La3YO (No. 221), at a pressure of 1.5 GPa by r2SCAN → calculated band gap 0.00 eV
ordered Ge0.75Si0.25C (No. 6) by HSE06 → calculated band gap 0.00 eV
Na2LiAg3C6 (No. 155), ε_[11-20] = +2.25%, uniaxial by HSE06 → calculated band gap 3.05 eV
Na2LiTaS4 (No. 111) by HSE06 → calculated band gap 4.19 eV
B2 RhAl (Pm-3m), -1% biaxial strain in the (110) plane by HSE06 → calculated band gap 0.00 eV
PdCaF6 (R-3) by DD-RSH-CAM → calculated band gap 8.46 eV
BaPbCdO2Br2 (Cm) by HSEsol → calculated band gap 3.70 eV
ScInGaN3 (No. 156), at a pressure of 12 GPa by SCAN → calculated band gap 2.15 eV
Au2PdIn (No. 119) by HSE06 → calculated band gap 0.00 eV
PtRh2 (No. 164), using the PtPd2 cell parameters by HISS+SOC → calculated band gap 0.00 eV
BaSrW2O8 (No. 82) by sX-LDA → calculated band gap 5.94 eV
CuRh3 (P4/mmm) by PBEsol → calculated band gap 0.00 eV
HfMo2PtS8 (No. 12) by LDA → calculated band gap 0.00 eV
LaPtIrP2 (I-4m2) by HSE06 → calculated band gap 0.00 eV
In3Al2GaSb6 (No. 157), -0.75% (0001) biaxial strain by LDA → calculated band gap 0.00 eV
Pb6SiO8 (No. 216) by PBEsol → calculated band gap 2.11 eV
SBr (No. 41), at a pressure of 2 GPa by rVV10 (remark: doubtful: it relaxed to a cell whose proportions differ from the given one's by over 8%) → calculated band gap 1.27 eV
LiInSSe (I212121) by LMBJ → calculated band gap 3.05 eV
Hg3S2Se (Cmc21), on the lattice of Cd3S2Se by HSEsol → calculated band gap 0.22 eV
Mg2SeTe (I-42d) by r²SCANh → calculated band gap 3.50 eV
Sr2Hf3O8 (No. 12) by HISS+SOC → calculated band gap 6.78 eV
Ge6SiC (P3m1) by HISS → calculated band gap 0.00 eV
AlB4N5 (I-4m2), +1% uniaxial strain along [110] by evGW0@r²SCAN → calculated band gap 4.73 eV
KZn2BO3Cl2 (No. 155), +0.75% (0001) biaxial strain by MGGAC → calculated band gap 4.68 eV [experiment: unstrained KZn2BO3Cl2 (R32): optical gap = 6.42 eV (UV absorption edge)]
anti-La2O3-type Mg3N2 by HSE06 → calculated band gap 2.83 eV [experiment: Mg3N2 (anti-bixbyite, Ia-3): band gap = 2.8 eV]
GdSnO (No. 129) by LDA → calculated band gap 0.00 eV
CdLiVO4 (No. 63), at a pressure of 5 GPa by HSE06 → calculated band gap 4.52 eV
TiSiO4 (No. 216), +1.5% (001) biaxial strain by LDA → calculated band gap 3.78 eV
La3RhAl3Sn2 (P-62m) by HSE06 → calculated band gap 0.00 eV
ScPt5Si (No. 123) by rSCAN → calculated band gap 0.00 eV
monoclinic AgCNS, at a pressure of 12 GPa by MN15 → calculated band gap 4.43 eV [experiment: AgCNS (C2/c): band gap = 3.4 eV (powder, nanostructure, diffuse reflectance)]
TlHF2 (R-3m), +1% uniaxial strain along [0001] by vdW-DF3-opt2 → calculated band gap 3.54 eV